First-principles data

At the r²SCAN+U level, Y2V2O7 (P-1) shows a D_calc of 4.07 g/cm3 and a ΔE vs. competing phases of 79 meV atom⁻¹.
According to r²SCAN+rVV10, arsenopyrite-type RuSbTe has a mean atomic volume of 22.1 Å³ per atom.
According to r²SCAN+U, cubic perovskite RbVF3 has a theoretical band gap Eg of 3.27 eV.
According to r²SCAN+rVV10, a (0 1 0) slab of triclinic Na2LiP3O9·4H2O (#2) has a surface energy σ of 0.28 J m-2.
At the r²SCAN level, SrAg3As2 (C2/m) shows a net spin moment of 0.00 Bohr magnetons per atom.
At the r²SCAN level, hexagonal Zr3Al3C5 (#194) shows a shear modulus G of 165 GPa and a Young's modulus E of 391 GPa. In the lab, it shows a shear modulus of 157 GPa (ceramic) and a Young's modulus of 374 GPa (ceramic).
At the PBEsol+DMFT at 600 K with a fixed double counting, paramagnetic level, Ho5Ni2Bi (I4/mcm) (remark: 4f levels left out; 4f moments left out) shows a gap in the paramagnetic DMFT spectral function of 0.0 eV, a DMFT mass renormalization of 1.04, a Sommerfeld parameter γ per f.u. in dynamical mean-field theory (DMFT) of 17.7 mJ/(mol K²), a largest DMFT instantaneous on-site magnetic moment (z component) of 1.03 μ_B and a DMFT long-time local moment along one axis in the paramagnetic state, maximum over sites of 0.04 μ_B.
According to evGW0 from r²SCAN, monoclinic C5H8S2 (#14) has an Eg^dir (evGW₀) of 6.83 eV.
At the r²SCAN+U level, cubic Mg6VO8 (#225) shows a B0 of 150 GPa.
At the r²SCAN level, brannerite-type MgV2O6 shows a net spin moment of 0.00 Bohr magnetons per atom.
According to r²SCAN, monoclinic SrReO4 (#14) has a D_calc of 6.49 g/cm3 and a cohesive energy (E_coh) of 5.80 eV/atom.
According to r²SCANh, scheelite HfGeO4 has a net spin moment of 0.00 Bohr magnetons per atom.
At the r²SCAN level, tetragonal Li4SrP3 (#139) shows a D_calc of 2.43 g/cm3, a ΔE vs. competing phases of 32 meV atom⁻¹ and a density of states at the Fermi level of 0.06 per eV per atom.
According to r²SCAN+rVV10, 2H-MoSe2 (#194) has a shear modulus G of 35 GPa and a Young's modulus E of 85 GPa.
According to r²SCAN, a (0 1 2) slab of orthorhombic MoCoP (#62) has a surface energy σ of 2.36 J m-2.
At the r²SCAN, at 300 K with vibrations level, orthorhombic LiAg3O2 (#72) shows a V(300 K) from r2SCAN with phonon contributions of 14.22 Å³ per atom. When LiAg3O2 (Ibam) is measured, the volume is 14.10 Å³/atom (diffraction).